Simulation summary

Crystal, Symmetry, System, Theory, Remark, Volume per atom [Å^3/atom], measured
NiAlO3, R-3, -, DFT-PBEsol, -, 8.8, -
CaSrBa2Se4, "P2/m, No. 10", -, DFT (r2SCAN), -, 32.5, -
FeMoHf2, "Fm-3m, No. 225", -, DFT-PBEsol, -, 16.3, -
LiHfCu4, F-43m, -, hybrid DFT (HSE06), -, 14.0, -
orthorhombic tungsten phosphide, -, biaxially strained by +4.5% in the (001) plane, vdW-DF3-opt2, -, 15.3, unstrained WP (Pnma): volume = 14.39 Å³/atom (diffraction)
Bi2Au3KRb2, "R-3m, No. 166", -, DFT (r2SCAN), -, 33.8, -
BeCu2BrCl3, Cm, -, hybrid DFT (HSE06), -, 22.1, -
Zr2Hf2Se5Te3, "Pm, No. 6", -, rVV10, -, 28.2, -
Cu3Au-type Ir3Hf, -, under 2 GPa, hybrid DFT (HSE06), -, 15.1, Ir3Hf (Pm-3m) at ambient pressure: volume = 15.13 Å³/atom (diffraction)
NbTaV, "I4mm, No. 107", -, AM05, -, 16.1, -
lanthanum niobate, "P2/c, No. 13", -, r2SCAN+D3(BJ)-ATM, -, 13.7, LaNbO4 (C2/c): volume = 13.85 Å³/atom (diffraction)
A15 Nb3Sn, Pm-3n, -, DFT (LDA), -, 17.9, volume = 18.33 Å³/atom (diffraction)
TaPtAl, F-43m, -, DFT (r2SCAN), -, 18.3, -
Co2SrO3, "Cmmm, No. 65", -, HSE12s, doubtful: the cell isn't fully relaxed, 13.0, -
tetragonal platinum monosulfide, -, -, CHGNet 0.3.0 (machine-learned potential), -, 19.2, volume = 18.36 Å³/atom (diffraction)
ordered KBr0.2I0.8, "I4/mmm, No. 139", -, PET-MAD-S 1.6 (machine-learned potential), -, 42.8, -